First-principles data

Calculations on CrIrGa₂ (space group Fm3̄m, #225) with PBEsol+DMFT yield a largest lasting moment of a d shell in the paramagnet of 3.186 μB and a largest instantaneous moment of a d shell of 3.482 μB.

With MACE-MPA-0 (machine-learned potential), we obtain for Y₈Ag₂Ga (space group C2/m, #12) a bulk modulus of 53 GPa.

With BEEF-vdW, we obtain for a Ta-on-Y substitution in Mg₃Y₃Ir₂Zn (space group P31m, #157) (1 in 9) a substitution energy of 1.77 eV.

With DFT (LDA), we obtain for Sn substituting for Sb in In3AlP2Sb2 (space group Cmm2) (1 in 8) (remark: doubtful: it includes the strain energy of another functional's geometry) a substitution energy of 0.91 eV.

With DFT-r2SCAN, we obtain for a (010)-oriented surface of SrCuInSe₃ (space group P2₁/m, #11) (8.1 Å film) an electron affinity of 3.57 eV.

Calculations on Rb₂AgVSe₄ (space group Fddd, #70) with HSEsol yield a computed widest gap near the Fermi level of 1.977 eV and a computed gap between filled and empty levels of 1.977 eV.

Calculations on HfTi₂Ni₂Si₃ (space group Pm, #6) with HISS yield a density of states within about 0.4 eV of the Fermi level of 0.534 states/eV per atom.

Calculations on SrIr4Ga2Ge4 (space group I-42m) with DFT-PBEsol (remark: without LO-TO splitting) yield a highest zone-center phonon frequency of 305 cm-1.

With optB88-vdW, we obtain for a neutral Sb-on-Rh antisite in LaIrRhSb₂ (space group P4/nmm, #129) (30-atom cell, from the pure elements) (remark: doubtful: it includes the strain energy of another functional's geometry) a formation energy of 1.98 eV.

Calculations on LaZnSi (space group F222, #22) with DFT-PBEsol yield a bulk modulus of 83 GPa.

With r²SCAN+D3(BJ), we obtain for a neutral Ag vacancy in AgBiSBr₂ (space group Cmcm, #63) (30-atom cell) (remark: doubtful: the moment doesn't fit the electron count, so bands are partly filled on this k-mesh) a net spin moment of the cell of 0.543 μB and a largest spin moment on one atom of 0.057 μB.

Calculations on a (0001)-oriented surface of Pd₂AuSn₄ (space group R3̄m, #166) (9.2 Å film) with MS-PBEl (remark: doubtful: it includes the strain energy of another functional's geometry) yield a surface energy of 0.87 J/m2.

Calculations on Pd3Au2AgSn6 (space group C2/m) with PET-OMat-S (machine-learned potential) yield a shear modulus (Hill average) of 13.17 GPa, a Young's modulus (Hill average) of 37.33 GPa, a Poisson's ratio (Hill average) of 0.417, a longitudinal speed of sound in a polycrystal of 3.113 km/s, a transverse speed of sound in a polycrystal of 1.176 km/s and an elastic Debye temperature of 141.2 K.

Calculations on γ-PdCl2 (space group P21/c) with r²SCAN+rVV10 yield a volume of 21.7 Å³/atom. Measurements on PdCl2 (Pnnm) find a volume of 23.33 Å³/atom (diffraction).

Calculations on monoclinic wolframite-type CuWO₄ (space group P2/c, #13) with DFT-HSE06 (remark: not the ground state) yield a formation energy of -1.64 eV/atom. When CuWO4 (P-1) is measured, the formation enthalpy is -1105 kJ/mol (298 K).

Calculations on Ta3AsP2 (space group P-6m2) with MACE-MPA-0 (machine-learned potential) yield a bulk modulus of 196 GPa.